Computed values

Crystal	Space group	System	experiment	Functional	Remark	Result
LuSbS₄	#15	-	-	BEEF-vdW	doubtful: the gap is so narrow that the bands may be crossed or inverted	calculated lowest direct bandgap 0.484 eV
NaLiS₂	#187	-	-	TPSS	-	calculated lowest direct bandgap 1.560 eV
Ba₂SrNSb	#123	at the lattice parameters of Ba₂SrNBi	-	HISS+SOC	-	calculated lowest direct bandgap 0.620 eV
MgCdO₂	#160	biaxial ε∥ = +3.6%, (0001) plane	-	DFT (r2SCAN)	-	calculated lowest direct bandgap 1.215 eV
ZrO2	P42/nmc	+3% uniaxial strain along [100], other dimensions held	ZrO2 (tetragonal, P42/nmc): smallest direct gap = 5.87 eV (film, nanostructure, 5 nm layers in Al2O3 nanolaminate, Al2O3 absorption subtracted, optical transmission and reflection)	TM	-	calculated lowest direct bandgap 3.984 eV
Sc2GeTe4	C2/m	-	-	DFT (LDA)	doubtful: the gap is so narrow that the bands may be crossed or inverted	calculated lowest direct bandgap 0.525 eV
La3YS6	P3m1	-	-	hybrid DFT (HSE06)	-	calculated lowest direct bandgap 3.130 eV
LiNbO3-type ZnGeO3	R3c	-2% uniaxial strain along [11-20]	-	DFT (LDA)	-	calculated lowest direct bandgap 1.893 eV
ZrTi₂Ni₃Si₃	#156	-	-	DFT (LDA)	-	calculated lowest direct bandgap 0.959 eV
Ca2LiO2Br	R-3m	-	-	hybrid DFT (HSE06)	-	calculated lowest direct bandgap 4.659 eV
orthorhombic tridymite (silicon dioxide)	#20	biaxial ε∥ = -0.5%, (001) plane	unstrained SiO2 (P42/mnm): optical gap = 8.75 eV (single crystal, 290 K, optical absorption threshold)	hybrid DFT (HSE06)	-	calculated lowest direct bandgap 7.437 eV
Sn₃Ge₂Si	#119	-	-	HISS	-	calculated lowest direct bandgap 0.829 eV; harmonic average of the effective mass of holes over crystal directions 0.081 m₀
ScAgS₂	#156	-	-	HISS+SOC	-	calculated lowest direct bandgap 3.604 eV; harmonic average of the effective mass of holes over crystal directions 0.484 m₀
PbSe2	Pa-3	-	-	sX-LDA	-	calculated lowest direct bandgap 0.915 eV
Be2CdZn2S5	R3m	at 12 GPa	-	Hartree-Fock	-	calculated lowest direct bandgap 10.01 eV
In₃Al₂P₃As₂	#44	-	-	r2SCAN+rVV10	-	calculated lowest direct bandgap 1.517 eV
RbVCl₆	#216	at the lattice parameters of KVCl₆	-	hybrid DFT (HSE06)	-	calculated lowest direct bandgap 2.018 eV
KMg4As3	P4/mmm	-	-	M06-HF	-	calculated lowest direct bandgap 5.542 eV
YSc₅AlN₇	#160	under uniaxial strain of -3% in the [1-100] direction	-	BEEF-vdW	doubtful: the gap is so narrow that the bands may be crossed or inverted	calculated lowest direct bandgap 0.890 eV
Sr₂MgSe₃	#71	-	-	revM06	-	calculated lowest direct bandgap 4.585 eV; median optical excitation energy 8.215 eV
RbZn4P2As	P4/mmm	-	-	DFT (r2SCAN)	-	calculated lowest direct bandgap 0.556 eV
LiAgGa2S4	I-42m	+1.2% biaxial strain in the (001) plane	-	GW (G₀W₀@r2SCAN)	-	calculated lowest direct bandgap 2.837 eV
lead monoxide	#87	+3.6% shear deformation between [100] and [001]	unstrained PbO (P4/nmm): smallest direct gap = 2.84 eV (300 K, optical absorption)	HISS	-	calculated lowest direct bandgap 2.713 eV
K₂PtS₂	#71	-	-	WC	-	calculated lowest direct bandgap 1.748 eV
Mg₂Zn₃STe₄	#160	biaxial ε∥ = +0.5%, (11-20) plane	-	hybrid DFT (HSE06)	-	calculated lowest direct bandgap 2.070 eV
ilmenite cadmium metastannate	#148	under uniaxial strain of -0.75% in the [11-20] direction	unstrained CdSnO3 (ilmenite, R-3): band gap = 3.07 eV	GW (G₀W₀@PBE)	-	calculated lowest direct bandgap 2.417 eV
strontia	#136	at the lattice parameters of BaO	unstrained SrO (phase not stated): smallest direct gap = 5.79 eV (2 K, at X)	hybrid DFT (HSE06)	-	calculated lowest direct bandgap 3.273 eV
InGa2Te2Se	Cm	+3% biaxial strain in the (001) plane	-	HISS+SOC	-	calculated lowest direct bandgap 1.827 eV
2H-WS2	P63/mmc	+1% biaxial strain in the (0001) plane	unstrained WS2 (P63/mmc): smallest direct gap = 2.0 eV (300 K, A exciton transition energy, exciton binding not added)	HSE06+D3(BJ)	-	calculated lowest direct bandgap 2.096 eV
Cu₂InGaSe₄	#82	-	-	hybrid DFT (HSE06)	-	calculated lowest direct bandgap 1.112 eV
MgBiO₃	#148	+2% biaxial strain parallel to (10-10), zero out-of-plane strain	-	HISS	-	calculated lowest direct bandgap 2.916 eV; strain energy 11.15 meV/atom; average in-plane normal stress (+ tensile, − compressive) 6.475 GPa
CaMg₂Sb₂	#164	-	-	hybrid DFT (HSE06)	-	calculated lowest direct bandgap 2.053 eV